First-principles data

formula  space group  case  theory  remark  calculated band gap Eg [eV]  lab value
tetragonal GaCaBa2O  P4/mmm  -  r2SCAN+D4  -  0.00  -
orthorhombic Al2Ga2P3Sb  Amm2  -  r²SCAN  -  0.55  -
orthorhombic Al9WTa2  Fmmm  -  MS2  -  0.00  -
orthorhombic MoP2  Cmc21  +6.75% shear strain between [001] and [010]  LDA  -  0.00  unstrained MoP2 (orthorhombic Cmc21): band gap = 0 eV (metallic, no gap)
CuAu-ordered CuInS2  P-4m2  +2% biaxial strain in the (100) plane  HSE06  -  1.08  unstrained CuInS2 (chalcopyrite): band gap = 1.5 eV (direct, rounded value)
trigonal Cu2BaSe2  P-3m1  -  evGW0@PBEsol  -  1.16  Cu2BaSe2 (Pnma): band gap = 1.63 eV (diffuse reflectance)
Heusler SnRu2Zr  -  -0.5% biaxial strain in the (001) plane  HSE06  doubtful  0.45  -
rhombohedral Cd3MgSSe3  R3m  +1% biaxial strain in the (0001) plane  HSE06  -  1.84  -
triclinic AlInAu2S2Se2  P1  -  HISS  -  2.92  -
F  Cmce  at 2 GPa  HSE06+D3  -  6.38  -
orthorhombic Re2WTaP4  Fmm2  -  PBEsol  -  0.00  -
rhombohedral SnAl2MgO6  R3  -  PBE0-1/3  -  6.74  -